- TlAlPAs in P4̄m2: r²SCAN+D3(BJ) me* 0.06 mₑ
- Rb₂ZnO₂ in I4/mmm: OFR2 volume per atom 22.5 Å³ per atom [measured: Rb2ZnO2 (P21/c): volume = 21.15 Å³/atom (diffraction)]
- Ba₆ZrS₈ in Fm3̄m: DFT-PBEsol ε(0) 14.0
- PdZn₂ in P3̄m1: DFT-HSE06 volume per atom 15.0 Å³ per atom
- stannite-type Cu₂CdSiTe₄, biaxially strained by +3% in the (110) plane: DFT-r2SCAN (remark: without LO-TO splitting) highest Γ-point phonon frequency 334 1/cm
- SnS2 in P42/nmc: r²SCAN+D3(BJ) volume per atom 25.8 Å³ per atom
- AlPbP in R3m: DFT-r2SCAN ΔHf -0.27 eV atom⁻¹
- scandium(III) selenide in Immm, [010] axis strained uniaxially by +0.5%: DFT (LDA) volume per atom 23.0 Å³ per atom